Computed values

Calculations on La2Zn2AsSbO2 (space group P4mm) (+2.4% biaxial strain in the (001) plane) with DFT-r2SCAN yield a V/N of 21 A^3/atom. With r²SCAN+SOC, we obtain for In2Ag2MgSr (space group P-3m1) a V/N of 25 A^3/atom. With HSE06+D3, we obtain for ordered GaTe0.5Se0.5 (space group P-6m2) (-1.2% uniaxial strain along [11-20]) a V/N of 28 A^3/atom. With r²SCAN+D3(BJ)-ATM, we obtain for NbGaBa2O6 (space group Fm-3m) (+1.5% biaxial strain in the (111) plane) a V/N of 13 A^3/atom. Calculations on LaNiC2 (space group Amm2) with PET-OMAD-S (machine-learned potential) yield a V/N of 14 A^3/atom. Calculations on Mg4Zn3O7 (space group I4/mmm) (-1.5% biaxial strain in the (001) plane) with DFT-r2SCAN yield a V/N of 9 A^3/atom. With PBE0, we obtain for In2O3 (space group C2/m) (+3% uniaxial strain along [100]) a V/N of 12 A^3/atom. In experiments on unstrained In2O3 (R-3c), the volume is 12.61 Å³/atom (diffraction). With DFT-HSE06, we obtain for ordered Al0.25In0.75P0.5As0.25Sb0.25 (space group P1) (-1% uniaxial strain along [010]) a V/N of 27 A^3/atom. Calculations on MoZrN (space group P4/nmm) (at 12 GPa) with DFT-PBEsol yield a V/N of 13 A^3/atom. With DFT-PBEsol, we obtain for AlCuAgIr (space group F-43m) a V/N of 14 A^3/atom. With DFT (LDA), we obtain for Pd2MgSb (space group Fm-3m) a V/N of 16 A^3/atom. Calculations on AlPt3 (space group Pm-3m) (-0.75% uniaxial strain along [111]) with mBEEF yield a V/N of 14 A^3/atom.